Computed values

Sr2ScVO6 in No. 123 was studied in DFT-r2SCAN, where its density of states within about 0.2 eV of the Fermi level equals 0.113 states/eV per atom. tetragonal ZrOS (-3.6% biaxial strain in the (110) plane, other dimensions held) was studied in DFT-HSE06, where its calculated smallest direct gap equals 1.409 eV. FeCl2 in C2/m (+1% uniaxial strain along [010]) was studied in rev-vdW-DF2 (remark: not the ground state), where its lattice constant a equals 6.198 Å, its lattice constant b equals 3.477 Å, its lattice constant c equals 6.114 Å, its density equals 3.393 g/cm³, its mean distance to the nearest neighbour equals 2.455 Å and its shortest distance from Cl to its first shell of neighbours equals 2.455 Å. As measured, unstrained FeCl2 (hexagonal, R-3m) has a density of 3.16 g/cm³ (298 K). Within MS2, HfZr2SiO8 in No. 12 (-2% uniaxial strain along [100]) is found to have a calculated band gap of 2.81 eV. Within DFT-PBEsol, LuFe2O4 in R-3m (no spin) is found to have a lattice constant a of 3.253 Å, a lattice constant c of 24.93 Å, a density of 7.645 g/cm³ and a mean distance to the nearest neighbour of 1.947 Å. In experiments on LuFe2O4 (R-3m), a = 3.441, c = 25.28 Å (diffraction). pyrochlore Y2Mn2O7 was studied in DFT-PBEsol, where its hole mass (harmonic mean over directions) equals 1.965 m_e and its largest spin moment on one atom equals 2.482 μB. Within DFT-PBEsol, Y2GaAlO6 in P-6m2 is found to have a hole mass (harmonic mean over directions) of 1.150 m_e, a shear modulus (Hill average) of 79.96 GPa, a Young's modulus (Hill average) of 208.8 GPa, an elastic constant C11 of 257.3 GPa and an elastic constant C12 of 122.3 GPa. Within r²SCAN+D3(BJ)-ATM, Li4AsH in No. 88 (remark: without LO-TO splitting) is found to have a top optical phonon of 965 cm⁻¹. CdGeN2 in No. 160 (at 12 GPa) was studied in PBE+D3(BJ) (remark: doubtful), where its density of states within about 0.2 eV of the Fermi level equals 0.088 states/eV per atom. Within rSCAN, Ge6Si5C in P3m1 (at 20 GPa) is found to have a volume of 16.8 Å³ per atom. Within MACE-MPA-0 (machine-learned potential), RhCo2 in P-6m2 (+2% uniaxial strain along [0001]) is found to have a volume of 12.5 Å³ per atom. Within SevenNet-0 (machine-learned potential), Au5Ag6Al3 in No. 156 is found to have a volume of 17.7 Å³ per atom.